DFT results

Formula & Space group & System & Functional & Remark & Result & experiment \\
\hline
Ta2O5 & Cmmm, #65 & -3% axial strain in the [100] direction & DFT-PBE & - & cell parameter a 3.755 Å; lattice constant b 13.38 Å; cell parameter along the c axis 3.896 Å; crystal density 7.499 g/cc; average nearest-neighbor distance 1.940 Å; shortest bond length from Ta to its first coordination sphere 1.915 Å & unstrained Ta2O5 (rhombic): density = 8.2 g/cm³ \\
Hf2SSe3 & P3m1 & +1.2% uniaxial strain along [11-20] & PBE+D3(BJ) & - & cell parameter a 3.691 Å; cell parameter along the c axis 11.98 Å; crystal density 7.304 g/cc; average nearest-neighbor distance 2.620 Å; shortest bond length from Se to its first coordination sphere 2.658 Å; longest Se bond length in the first coordination shell 2.683 Å & - \\
Co2HfO4 & P41, #76 & - & PBE+U & - & cell parameter a 6.202 Å; cell parameter along the c axis 8.679 Å & - \\
PbHg3SeTe3 & P4/mmm & at 4.5 GPa & DFT-PBEsol & - & cell parameter a 5.937 Å; cell parameter along the c axis 5.843 Å; crystal density 10.24 g/cc; average nearest-neighbor distance 2.922 Å; shortest bond length from Se to its first coordination sphere 2.922 Å; longest Se bond length in the first coordination shell 2.969 Å & - \\
Ga2NP & P-4m2, #115 & - & DFT-PBE & - & cell parameter a 3.586 Å; cell parameter along the c axis 9.866 Å; crystal density 4.827 g/cc; average nearest-neighbor distance 2.149 Å & - \\
Ba2InSbO6 & P4/mmm, #123 & - & DFT-PBEsol & - & cell parameter a 4.134 Å; cell parameter along the c axis 8.386 Å; crystal density 7.036 g/cc; average nearest-neighbor distance 2.182 Å & Ba2InSbO6 (tetragonal): density = 7.33 g/cm³ \\
MnCoSb4 & P2/m, #10 & -2% axial strain in the [100] direction & DFT-PBEsol & - & cell parameter a 5.568 Å; lattice constant b 3.349 Å; cell parameter along the c axis 6.495 Å; crystal density 8.239 g/cc; average nearest-neighbor distance 2.527 Å; shortest bond length from Mn to its first coordination sphere 2.579 Å & - \\
Zr2CrB2 & P4/mbm, #127 & biaxially strained by +1% in the (001) plane & DFT-PBE & not the ground state & cell parameter a 6.270 Å; cell parameter along the c axis 3.388 Å; crystal density 6.385 g/cc; average nearest-neighbor distance 2.254 Å; shortest bond length from Zr to its first coordination sphere 2.527 Å; longest Zr bond length in the first coordination shell 2.849 Å & - \\
NiAgCu2In2 & P-6m2, #187 & - & DFT-PBE & - & cell parameter a 4.532 Å; cell parameter along the c axis 5.491 Å; crystal density 8.899 g/cc; average nearest-neighbor distance 2.612 Å; shortest bond length from Cu to its first coordination sphere 2.602 Å; longest Cu bond length in the first coordination shell 2.988 Å & - \\
Gd2Pt3Ge2 & Pbam, #55 & - & PBE+U & - & cell parameter a 6.846 Å; lattice constant b 9.170 Å; cell parameter along the c axis 4.270 Å & - \\
CuSn2Zn3O6 & Pmm2, #25 & under 6 GPa pressure & PBE+D3(BJ) & - & cell parameter a 3.208 Å; lattice constant b 10.60 Å; cell parameter along the c axis 4.386 Å; crystal density 6.604 g/cc; average nearest-neighbor distance 1.976 Å & - \\
PbCdI4 & P3m1, #156 & biaxially strained by +1.2% in the (0001) plane & PBE+D3(BJ) & - & cell parameter a 4.423 Å; cell parameter along the c axis 13.81 Å; crystal density 5.872 g/cc; average nearest-neighbor distance 3.131 Å; shortest bond length from Pb to its first coordination sphere 3.222 Å; longest Pb bond length in the first coordination shell 3.222 Å & - \\
Li20ErGd2As6 & Fm-3m, #225 & - & PBE+U & - & cell parameter a 12.93 Å & - \\
HfV2Ni9 & R-3m, #166 & - & DFT-PBE & - & cell parameter a 5.090 Å; cell parameter along the c axis 18.87 Å & - \\
Ti3SiO8 & C2/m, #12 & biaxially strained by +1% in the (001) plane & DFT-PBEsol & - & cell parameter a 9.026 Å; lattice constant b 5.840 Å; cell parameter along the c axis 4.455 Å; crystal density 4.238 g/cc; average nearest-neighbor distance 1.857 Å; shortest bond length from O to its first coordination sphere 1.797 Å & - \\
InGaSb2 & Cm, #8 & biaxially strained by +1.2% in the (100) plane & DFT-PBEsol & - & cell parameter a 23.06 Å; lattice constant b 4.518 Å; cell parameter along the c axis 7.842 Å; crystal density 5.546 g/cc; average nearest-neighbor distance 2.707 Å; shortest bond length from In to its first coordination sphere 2.802 Å & - \\
AlGaN2 & P3m1 & - & DFT-PBE & - & cell parameter a 3.172 Å; cell parameter along the c axis 5.143 Å; crystal density 4.623 g/cc; average nearest-neighbor distance 1.922 Å & - \\
LaVO3 & Pnma & -0.5% biaxial strain in the (001) plane & DFT-PBE & - & cell parameter a 5.566 Å; lattice constant b 7.844 Å; cell parameter along the c axis 5.574 Å; crystal density 6.492 g/cc; average nearest-neighbor distance 2.090 Å; shortest bond length from O to its first coordination sphere 2.009 Å & LaVO3 (Pnma): a = 5.558, b = 7.834, c = 5.549 Å (diffraction, on the paper's own axes) \\
MnPt6Ni5 & P4/mmm, #123 & biaxially strained by +2% in the (001) plane & DFT-PBE & - & cell parameter a 2.793 Å; cell parameter along the c axis 21.25 Å; crystal density 15.22 g/cc; average nearest-neighbor distance 2.645 Å; shortest bond length from Mn to its first coordination sphere 2.713 Å; longest Mn bond length in the first coordination shell 2.793 Å & - \\
LiNbO3-type InFeO3 & - & biaxially strained by +1% in the (11-20) plane & DFT-r2SCAN & not the ground state & cell parameter a 5.332 Å; cell parameter along the c axis 14.27 Å; crystal density 6.258 g/cc; average nearest-neighbor distance 1.978 Å; shortest bond length from O to its first coordination sphere 1.936 Å; longest O bond length in the first coordination shell 2.251 Å & - \\
WMoGe2Si2 & P4mm, #99 & - & DFT-PBE & - & cell parameter a 3.281 Å; cell parameter along the c axis 8.087 Å; crystal density 9.177 g/cc; average nearest-neighbor distance 2.645 Å; shortest bond length from Si to its first coordination sphere 2.633 Å; longest Si bond length in the first coordination shell 2.770 Å & - \\
WGeSi & C2/m, #12 & biaxially strained by +2.4% in the (010) plane & DFT-r2SCAN & - & cell parameter a 12.96 Å; lattice constant b 3.232 Å; cell parameter along the c axis 8.839 Å; crystal density 10.67 g/cc; average nearest-neighbor distance 2.640 Å; shortest bond length from Ge to its first coordination sphere 2.661 Å & - \\
famatinite-type Cu3AsSe4 & - & - & DFT-PBEsol & - & cell parameter a 5.540 Å; cell parameter along the c axis 10.98 Å; crystal density 5.732 g/cc; average nearest-neighbor distance 2.376 Å; shortest bond length from Se to its first coordination sphere 2.360 Å; longest Se bond length in the first coordination shell 2.471 Å & a = 5.57, c = 10.957 Å (298 K), density = 5.61 g/cm³ \\
Na3Mn2FeO6 & P-1 & - & PBE+U & - & cell parameter a 2.954 Å; lattice constant b 6.421 Å; cell parameter along the c axis 7.461 Å & - \\
TiNb2MoN4 & P-3m1, #164 & biaxially strained by -0.5% in the (0001) plane & DFT-PBEsol & - & cell parameter a 2.882 Å; cell parameter along the c axis 11.22 Å; crystal density 7.935 g/cc; average nearest-neighbor distance 2.170 Å; shortest bond length from Nb to its first coordination sphere 2.187 Å; longest Nb bond length in the first coordination shell 2.188 Å & - \\
Ba3SrTa2O9 & P-3m1, #164 & biaxially strained by +1.6% in the (11-20) plane & DFT-PBEsol & - & cell parameter a 5.965 Å; cell parameter along the c axis 7.743 Å; crystal density 7.094 g/cc; average nearest-neighbor distance 2.166 Å; shortest bond length from Sr to its first coordination sphere 2.393 Å; longest Sr bond length in the first coordination shell 2.428 Å & unstrained Ba3SrTa2O9 (P-3m1): a = 5.95, c = 7.47 Å (powder) \\
GeSiO4 & C2, #5 & biaxially strained by -3% in the (001) plane & DFT-PBEsol & - & cell parameter a 4.832 Å; lattice constant b 8.622 Å; cell parameter along the c axis 8.523 Å; crystal density 3.082 g/cc; average nearest-neighbor distance 1.648 Å; shortest bond length from Si to its first coordination sphere 1.609 Å & - \\
BiInO3 & Pnma, #62 & biaxially strained by +3% in the (001) plane & DFT-PBE & - & cell parameter a 6.279 Å; lattice constant b 8.465 Å; cell parameter along the c axis 5.526 Å; crystal density 8.408 g/cc; average nearest-neighbor distance 2.212 Å; shortest bond length from Bi to its first coordination sphere 2.201 Å & BiInO3 (Pnma): a = 5.955, b = 8.386, c = 5.602 Å (diffraction, on the paper's own axes) \\
Al2CO & P-6m2, #187 & under 3 GPa pressure & DFT-PBEsol & - & cell parameter a 3.433 Å; cell parameter along the c axis 4.050 Å; crystal density 3.294 g/cc; average nearest-neighbor distance 1.982 Å; shortest bond length from Al to its first coordination sphere 1.982 Å; longest Al bond length in the first coordination shell 2.025 Å & Al2CO (wurtzite type, P63mc) at ambient pressure: density = 3.09 g/cm³ (X-ray density, x-ray diffraction) \\
Ba3Ti2SnO9 & Cmm2 & +2.4% uniaxial strain along [010] & DFT-r2SCAN & - & cell parameter a 5.679 Å; lattice constant b 17.50 Å; cell parameter along the c axis 4.083 Å; crystal density 6.304 g/cc; average nearest-neighbor distance 2.128 Å; shortest bond length from O to its first coordination sphere 1.838 Å & - \\
TaWMo2N2 & P21/m, #11 & - & DFT-PBEsol & - & cell parameter a 6.089 Å; lattice constant b 3.045 Å; cell parameter along the c axis 7.745 Å; crystal density 13.52 g/cc; average nearest-neighbor distance 2.139 Å; ∠(a, c) of the conventional cell 90.04 ° & - \\
In2AlP2As & P3m1 & at 1 GPa & DFT-PBE & - & cell parameter a 4.140 Å; cell parameter along the c axis 10.12 Å; crystal density 4.349 g/cc; average nearest-neighbor distance 2.481 Å; shortest bond length from Al to its first coordination sphere 2.363 Å; longest Al bond length in the first coordination shell 2.509 Å & - \\